Calculated properties

Ni3AuInBi (P3m1), Hg substituting for In, 1 in 6
functional: DFT-r2SCAN
a-axis lattice constant: 4.448 Å
c-axis lattice parameter: 5.453 Å
average bond length at the dopant site (11 nearest neighbors): 2.838 Å
atomic volume change ΔΩ/Ω0: 0.046 %

Co4Ga3Ge (#146)
functional: DFT-r2SCAN
a-axis lattice constant: 6.540 Å
c-axis lattice parameter: 7.890 Å

PtNi3 (#65)
functional: DFT-r2SCAN
a-axis lattice constant: 5.130 Å
lattice constant b: 10.31 Å
c-axis lattice parameter: 3.596 Å

Y2V2O7 (#227), molybdenum-for-yttrium substitution, 1 out of 8
functional: DFT-r2SCAN
a-axis lattice constant: 9.949 Å
average bond length at the dopant site (2 nearest neighbors): 2.033 Å
atomic volume change ΔΩ/Ω0: -1.393 %

MgZnO2 (Pmma), B substituting for Zn (site 1 of 2), 1 in 8
functional: DFT-r2SCAN
a-axis lattice constant: 8.104 Å
lattice constant b: 3.070 Å
c-axis lattice parameter: 6.272 Å
average bond length at the dopant site (6 nearest neighbors): 1.885 Å
atomic volume change ΔΩ/Ω0: 2.596 %

TiMo8 (I4/mmm)
functional: DFT-r2SCAN
a-axis lattice constant: 9.453 Å
c-axis lattice parameter: 3.149 Å

L12 TaRh3 (Pm-3m), Sn substituting for Rh, 1 in 24
functional: DFT-r2SCAN
a-axis lattice constant: 3.882 Å
average bond length at the dopant site (12 nearest neighbors): 2.799 Å
atomic volume change ΔΩ/Ω0: 1.431 %

MgCd2SSe2 (P3m1)
functional: DFT-r2SCAN
a-axis lattice constant: 3.915 Å
c-axis lattice parameter: 9.608 Å

PrPd2Si2 (I4/mmm)
functional: DFT-PBEsol
remark: not the ground state
a-axis lattice constant: 4.132 Å
c-axis lattice parameter: 10.01 Å
calculated density: 7.970 g/cm^3
mean NN distance: 2.550 Å
shortest nearest-neighbor distance: 2.345 Å
experimental value: a = 4.223, c = 9.874 Å (ThCr2Si2-type tetragonal, powder X-ray diffraction)

NbMo3S4Se4 (Pmm2), Br substituting for S (next to 3 Mo), 1 in 16
functional: r2SCAN+D3(BJ)
a-axis lattice constant: 3.282 Å
lattice constant b: 12.56 Å
c-axis lattice parameter: 5.681 Å
average bond length at the dopant site (3 nearest neighbors): 2.601 Å
atomic volume change ΔΩ/Ω0: 0.158 %

BaAu2GaGe (#67), indium-for-gallium substitution, 1 out of 6
functional: DFT-r2SCAN
a-axis lattice constant: 6.565 Å
lattice constant b: 6.569 Å
c-axis lattice parameter: 10.65 Å
average bond length at the dopant site (4 nearest neighbors): 2.775 Å
atomic volume change ΔΩ/Ω0: 1.216 %

Sc3InAl2N6 (Pmmm), Ge substituting for Al, 1 in 8
functional: DFT-r2SCAN
a-axis lattice constant: 3.098 Å
lattice constant b: 4.441 Å
c-axis lattice parameter: 9.377 Å
average bond length at the dopant site (6 nearest neighbors): 2.217 Å
atomic volume change ΔΩ/Ω0: 0.957 %

Cd4SiSe6 (#9)
functional: DFT-r2SCAN
a-axis lattice constant: 12.97 Å
lattice constant b: 7.438 Å
c-axis lattice parameter: 12.96 Å

CoCr2O4 (#141), gallium-for-cobalt substitution, 1 out of 4
functional: DFT-r2SCAN
a-axis lattice constant: 5.893 Å
c-axis lattice parameter: 8.344 Å
average bond length at the dopant site (4 nearest neighbors): 1.895 Å
atomic volume change ΔΩ/Ω0: 0.479 %

PtNi6Cu (#123)
functional: DFT-r2SCAN
a-axis lattice constant: 3.588 Å
c-axis lattice parameter: 7.030 Å
calculated density: 11.21 g/cm^3
mean NN distance: 2.489 Å
Pt–neighbour distance averaged over the 12 closest atoms: 2.545 Å

InAt3 (#12), mercury-for-indium substitution, 1 out of 8
functional: r2SCAN+D3(BJ)
a-axis lattice constant: 7.488 Å
c-axis lattice parameter: 7.460 Å
average bond length at the dopant site (6 nearest neighbors): 3.085 Å
atomic volume change ΔΩ/Ω0: -1.044 %

Ta2VMoC2 (P3m1)
functional: DFT-r2SCAN
a-axis lattice constant: 3.051 Å
c-axis lattice parameter: 9.483 Å

AgAuAl2O4 (#187), cadmium-for-aluminum substitution, 1 out of 8
functional: DFT-r2SCAN
a-axis lattice constant: 2.954 Å
c-axis lattice parameter: 12.19 Å
average bond length at the dopant site (6 nearest neighbors): 2.162 Å
atomic volume change ΔΩ/Ω0: 4.084 %

Y5Ge2O12 (#12)
functional: DFT-PBEsol
a-axis lattice constant: 12.19 Å
lattice constant b: 5.710 Å
c-axis lattice parameter: 7.167 Å

Nb2FeRh9 (#123), manganese-for-iron substitution, 1 out of 4
functional: DFT-PBEsol
a-axis lattice constant: 3.820 Å
c-axis lattice parameter: 11.42 Å
average bond length at the dopant site (12 nearest neighbors): 2.679 Å
atomic volume change ΔΩ/Ω0: 0.079 %

Mg2Ag2In (#127), tin-for-indium substitution, 1 out of 6
functional: DFT-r2SCAN
a-axis lattice constant: 7.608 Å
c-axis lattice parameter: 3.420 Å
average bond length at the dopant site (14 nearest neighbors): 3.242 Å
atomic volume change ΔΩ/Ω0: 0.146 %

hexagonal YGaO3 (#185), rhodium-for-gallium substitution, 1 out of 6
functional: DFT-HSE06
a-axis lattice constant: 6.073 Å
c-axis lattice parameter: 11.64 Å
average bond length at the dopant site (5 nearest neighbors): 2.064 Å
atomic volume change ΔΩ/Ω0: 1.218 %

TiCoAl (#194), zinc-for-aluminum substitution (site 1 of 2), 1 out of 12
functional: DFT-r2SCAN
a-axis lattice constant: 4.174 Å
c-axis lattice parameter: 10.68 Å
average bond length at the dopant site (14 nearest neighbors): 2.726 Å
atomic volume change ΔΩ/Ω0: -0.180 %

Ta5W4Pd (#123)
functional: DFT-r2SCAN
a-axis lattice constant: 3.244 Å
c-axis lattice parameter: 15.96 Å
calculated density: 17.26 g/cm^3
mean NN distance: 2.778 Å
shortest nearest-neighbor distance: 2.740 Å